First-principles data

Crystal & Symmetry & System & Functional & Remark & Result & experiment \\
\hline
Sc3AlO6 & R3 & -1.5% uniaxial strain along [0001] & GGA-PBE & doubtful & electron effective mass 2.82 mₑ & - \\
δ-Ni3Nb & - & -2% biaxial strain in the (001) plane & PET-MAD-S 1.6 (machine-learned potential) & - & strain-induced change in total energy 10.97 meV per atom; direction-averaged in-plane stress σ_ip (positive for tension) -7.562 GPa & - \\
NbWS3Te & P3m1 & - & PBE+D3(BJ) & - & formation energy per atom -0.82 eV atom⁻¹ & - \\
ordered In0.5Ga0.5Se0.5Te0.5 & P4/mmm & - & PET-OMAD-S (machine-learned potential) & - & formation energy per atom -0.28 eV atom⁻¹ & - \\
rutile tin(IV) oxide & - & +2% uniaxial strain along [100] & HSE06@PBE & - & computed direct band gap 2.683 eV & unstrained SnO2 (P42/mnm): band gap 3.6 eV (0 K) \\
rock salt lutetium monotelluride & - & - & GGA-PBE & - & N(E) within ~0.2 eV of E_F 0.589 states/eV per atom; average electron speed at the Fermi level 7.746 10⁵ m/s; G_H 16.42 GPa; polycrystalline Young's modulus (Hill) 45.47 GPa; single-crystal elastic constant C11 167.0 GPa; single-crystal elastic constant C12 14.80 GPa & - \\
hexagonal nickel monotelluride & - & - & GGA-PBEsol & - & cell volume per atom 17.6 Å^3/atom & volume 18.15 Å³/atom (diffraction) \\
thallium calcium chloride & Pm-3m & - & GGA-PBE & - & softest optical mode frequency at q = 0 (negative if unstable) -43.21 cm-1 & - \\
ScCu2GaO4 & P312 & - & GGA-PBEsol & - & energy per atom referenced to the P-3m1 atomic arrangement 6.176 meV per atom; harmonic mean of the directional hole effective masses 2.610 mₑ & - \\
Al3PAsSb & Imm2 & on the lattice of Ga3PAsSb & PET-MAD-S 1.6 (machine-learned potential) & - & G_H 36.89 GPa; polycrystalline Young's modulus (Hill) 93.63 GPa; VRH Poisson's ratio 0.269; polycrystalline longitudinal sound velocity 5.705 km/s; aggregate shear-wave velocity V_S 3.207 km/s; elastic Debye temperature θ_D 369.3 K & - \\
ordered Ba0.5Ca0.5TiO3 & P4/mmm & -1.2% biaxial strain in the (110) plane & rigid-ion Morse (force field) & - & cell volume per atom 11.9 Å^3/atom & - \\
In5Sb4Bi & R3m & +2.4% biaxial strain in the (0001) plane & GGA-PBEsol & - & strain-induced change in total energy 10.05 meV per atom; direction-averaged in-plane stress σ_ip (positive for tension) 1.801 GPa & - \\
ZrHf2CN2 & I4mm & - & GGA-PBE & doubtful: it includes the strain energy of another functional's geometry & formation energy per atom -1.65 eV atom⁻¹ & - \\
Li2SbTaO6 & R3 & - & GGA-PBE & - & electron effective mass 0.69 mₑ & - \\
TiSnPb2O6 & P4/mmm & - & MACE-MPA-0 (machine-learned potential) & - & cell volume per atom 13.2 Å^3/atom & - \\
rock salt vanadium(III) nitride & Fm-3m & - & GGA-PBEsol & - & N(E) within ~0.2 eV of E_F 0.832 states/eV per atom; average electron speed at the Fermi level 4.450 10⁵ m/s; total energy with respect to the WC structure type 210.6 meV per atom & - \\
TaWS2Te2 & P3m1 & - & PBE+D3(BJ) & - & cell volume per atom 21.3 Å^3/atom & - \\
NbScLaNaO6 & C2/m & +3% uniaxial strain along [100], other dimensions held & r2SCAN meta-GGA & - & strain-induced change in total energy 8.858 meV per atom; σ (uniaxial, tension positive) 7.375 GPa & - \\
ZrTe2 & - & sheet, +1.5% biaxial strain in its plane & PET-OMAD-S (machine-learned potential) & without LO-TO splitting & highest Γ-point phonon frequency 218 cm-1 & - \\
ZnSnO2 & P4/nmm & - & DFT-LDA & without LO-TO splitting & highest Γ-point phonon frequency 558 cm-1 & - \\
Ni3PtGe2Si2 & Pm & - & r2SCAN meta-GGA & doubtful: it includes the strain energy of another functional's geometry & formation energy per atom -0.42 eV atom⁻¹ & - \\
hexagonal GeSb4Te7 & P-3m1 & +2.4% biaxial strain in the (0001) plane, other dimensions held & HSE03 & - & computed direct band gap 0.450 eV & - \\
ordered MgS0.5Se0.5 & Cm & - & GGA-PBEsol & - & average Mg-site bond length (4 nearest neighbors) 2.509 Å & - \\
HfSnO4 & Cmmm & - & GGA-PBE & without LO-TO splitting & highest Γ-point phonon frequency 738 cm-1 & - \\